{"compound": "Sn3HfSe8", "space_group": "P-4m2, tetragonal", "method": "PBEsol", "average volume per atom [Å^3/atom]": 25.6}
{"compound": "scheelite-type TcRbO4", "method": "PBEsol", "average volume per atom [Å^3/atom]": 18.5, "expt.": "volume 18.70 Å³/atom (diffraction)"}
{"compound": "Ge2ScSbTe5", "space_group": "R3m", "method": "rev-vdW-DF2", "average volume per atom [Å^3/atom]": 30.0}
{"compound": "w-AlN", "method": "PBE", "average volume per atom [Å^3/atom]": 10.7, "expt.": "volume 10.43 Å³/atom (diffraction)"}
{"compound": "GaAsP2Se6", "space_group": "R3", "method": "rVV10", "average volume per atom [Å^3/atom]": 26.2}
{"compound": "SiGe3O8", "space_group": "C2, monoclinic", "system": "+2% axial strain in the [010] direction", "method": "PET-OMAD-S (machine-learned potential)", "average volume per atom [Å^3/atom]": 14.9}
{"compound": "InSc3N4", "space_group": "Fmmm, orthorhombic", "method": "PBEsol", "average volume per atom [Å^3/atom]": 11.6}
{"compound": "Nb3V2N5", "space_group": "R-3m", "system": "at 2 GPa", "method": "PET-OMat-S (machine-learned potential)", "average volume per atom [Å^3/atom]": 10.1}
{"compound": "Sc2InGaN4", "space_group": "I4/mmm", "method": "MACE-MPA-0 (machine-learned potential)", "average volume per atom [Å^3/atom]": 11.5}
{"compound": "Nb3Ag2S6Te", "space_group": "Amm2, orthorhombic", "method": "PBEsol", "average volume per atom [Å^3/atom]": 18.9}
{"compound": "AlGa6Sb7", "space_group": "Imm2, orthorhombic", "system": "at 1.5 GPa", "method": "PBEsol", "average volume per atom [Å^3/atom]": 27.9}
{"compound": "CuAu-ordered InGaP2", "space_group": "P-4m2, tetragonal", "method": "PBEsol", "average volume per atom [Å^3/atom]": 22.6}
{"compound": "La2Si2O7", "space_group": "P2_1/m, monoclinic", "method": "PBEsol", "average volume per atom [Å^3/atom]": 14.6, "expt.": "La2Si2O7 (P-1): volume 13.17 Å³/atom (diffraction)"}
{"compound": "GeSi3C3Sn", "space_group": "Cm, monoclinic", "system": "+1% isotropic strain within the (100) plane", "method": "PET-OMat-S (machine-learned potential)", "average volume per atom [Å^3/atom]": 14.3}
{"compound": "Cd3ZnSe4", "space_group": "P-43m", "method": "PBEsol", "average volume per atom [Å^3/atom]": 26.5}
{"compound": "Sc2O2Se", "space_group": "I4/mmm, tetragonal", "system": "at 3 GPa", "method": "PBEsol", "average volume per atom [Å^3/atom]": 14.1}